First-principles data

| Compound | Symmetry | System | Functional | Result | experimental value |
|---|---|---|---|---|---|
| B20 RuSi | - | neutral hydrogen interstitial, calculated in a cell of 32 atoms | r2SCAN | calculated widest gap near the Fermi level 0.364 eV; calculated gap between filled and empty levels 0.000 eV | undoped RuSi (P213): band gap 0.31 eV (activated resistivity) |
| CsOs2O6 | I41/amd | H substituting for O, 1 in 24 | MACE-MPA-0 (machine-learned potential) | substitution energy 2.19 eV | - |
| aluminum oxide Al2O3 | R-3, #148 | (11-20) surface, 7.2 Å thick film | PBEsol | electron affinity 3.69 eV | Al2O3 (amorphous): electron affinity 3 eV |
| Rh-Co compound RhCo | C2/m, #12 | (001) surface, 7.9 Å thick film | PBEsol | density of states within about 0.2 eV of the Fermi level 1.454 states/eV per atom; spin polarisation near the Fermi level -32.60 %; largest spin moment on one atom 1.922 μB | - |